Simulation summary

According to LDA, Tl2SnCl6 (No. 225) (-1.5% (001) biaxial strain) has a volume of 24.5 Å³/atom. Measurements on unstrained Tl2SnCl6 (Fm-3m) find a volume of 27.53 Å³/atom (diffraction). According to PET-OMAD-S+D3(BJ) (machine-learned potential), delafossite AgInO2 (No. 166) (-3% (11-20) biaxial strain) has a volume of 13.9 Å³/atom. In experiments on unstrained AgInO2 (R-3m), the volume is 14.63 Å³/atom (diffraction).